Formula  Space group  System  measured  Method  Remark  Result
InAs on In2PAs at +1.5% strain, cation first  -  -  -  Ours   (r2SCAN)  positive if it keeps its carrier in the second material  valence-band offset ΔEv -0.0749 eV; CBM offset -0.269 eV
Cs2TiO3  Cmcm  -  -  r2SCAN  -  calculated E_gap 3.98 eV
α-lanthanum disulfide  -  -  LaS2 (Pnma): volume 22.93 Å³/atom (diffraction)  r2SCAN  -  mean atomic volume 23.4 Å³/atom
10^15.6 cm⁻³ P-doped WS2 from growth at 900 °C and anion share 0  -  -  -  VASP (PBEsol)  -  log10 of the hole concentration in cm⁻³ 15.58; chemical potential excess over saturation -0.616 eV
Heusler ScAu2Al  -  -  -  r2SCAN+rVV10  -  mean atomic volume 17.4 Å³/atom
defect chalcopyrite CdIn2Se4  I-4  -  -  the study of doping limits (r2SCAN+rVV10, against HSE06's band edges)  -  p-type doping limit above the VBM 0.82 eV; n-type doping limit below the conduction band minimum -0.27 eV
monoclinic PdS6Cl2  #14  -  -  vdW-DF3-opt2  -  ΔHf -0.20 eV per atom
wurtzite ZnSe  P63mc  -  ZnSe (F-43m): formation enthalpy -163 kJ/mol  r2SCAN+rVV10  -  ΔHf -0.82 eV per atom
orthorhombic MgCuZn  #74  -  -  r2SCAN  -  magnetization M 0.00 μB per atom
Cu/Rh(111) surface (T = 100 °C, p = 10000 Pa)  -  -  -  Ours   (PBE)  counted from water less hydrogen  energy of O* 0.65 eV
trigonal NaGaP2S6  #149  -  -  optB86b-vdW  -  magnetization M 0.00 μB per atom
Si: silicon with 1 Ga, 1 N and 2 H added, and 1 Si removed, structure c40603  -  -  -  Ours   (PBEsol)  -  energy relative to the starting structure -3.17 eV
trigonal EuZn2As2  #164  -  -  r2SCAN+rVV10  -  ΔHf -0.82 eV per atom
Ca2Th3  P-3m1  -  -  r2SCAN+rVV10  -  mean atomic volume 34.7 Å³/atom
trigonal CuNF  #164  -  -  r2SCAN+D4  -  ΔHf -0.77 eV per atom
ZrGeSi  Cmcm  no spin  -  r2SCAN  -  density 6.06 g/cm3; atomisation energy per atom 5.37 eV per atom; electronic DOS g(EF) 0.215 per eV per atom
hexagonal AcPdP  #194  -  -  r2SCAN  -  magnetization M 0.00 μB per atom
Mg2InNbO6  R3  -  -  r2SCAN+rVV10  -  magnetization M 0.00 μB per atom
LuBiO4  R-3m  no spin  -  r2SCAN+rVV10  -  mean atomic volume 12.1 Å³/atom
RbNbB2O6  Cm  -  -  r2SCAN  -  ΔHf -2.61 eV per atom
cubic Tl2Ti2O7  #227  -  -  r2SCAN  -  ΔHf -2.09 eV per atom
Os/Co2/Re1/Ag1 stack under +0.5% strain  -  -  -  Quantum ESPRESSO (ultrasoft)  -  work function W 4.78 eV; cap work of separation 6.27 J/m²
(0001) hexagonal CsC6 surface  #194  -  -  r2SCAN+rVV10  -  surface energy per unit area 0.38 J/m²
triclinic Na7AuSc6O14  #2  -  -  r2SCAN, at 300 K with vibrations  -  r2SCAN volume at 300 K including vibrational effects 12.05 Å³/atom